Calculated properties

According to r²SCAN, MgCdTe2 (P-3m1) ((3,3) superlattice) has a volume per atom of 27.4 Å³ per atom. According to PET-OMat-S (machine-learned potential), Co2CuPtNi2Si6 (Pc) ((2,2) superlattice) has a volume per atom of 13.5 Å³ per atom. At the r²SCAN level, NaAgCdSeS (P3m1) ((3,3) superlattice) shows a ρ of 5.150 g/cm^3, a ⟨d_NN⟩ of 2.696 angstrom, a lattice constant a of 4.302 angstrom, a c lattice constant of 21.39 angstrom, a mean interatomic distance between selenium and its 7 nearest neighbouring atoms of 2.834 angstrom and a mean interatomic distance between sulfur and its 7 nearest neighbouring atoms of 2.823 angstrom. According to HSE, AgScS2 (I-42d) has a ρ of 3.680 g/cm^3, a ⟨d_NN⟩ of 2.482 angstrom, a lattice constant a of 5.801 angstrom, a c lattice constant of 11.63 angstrom and a mean interatomic distance between scandium and its 4 nearest neighbouring atoms of 2.448 angstrom. At the GGA-PBEsol level, Mn2CoNi (Cmmm) shows a density of states N(E) averaged over approximately E_F ± 0.4 eV of 1.441 states/eV per atom, a spin polarisation near the Fermi level of 26.33 % and a maximum local spin moment of 1.021 μB. According to HSE, Ta4W2TiAl (P4/mmm) ((1,1) superlattice) has a volume per atom of 17.0 Å³ per atom. According to GGA-PBEsol, orthorhombic Cu2GeSe3 has a volume per atom of 21.2 Å³ per atom. Measurements on Cu2GeSe3 (Cc) find a volume of 21.48 Å³/atom (293 K, diffraction). At the r²SCAN level, Sc4Co3Ga (P4/mmm) (remark: doubtful: it includes the strain energy of another functional's geometry) shows a ΔE_f of -0.42 eV per atom.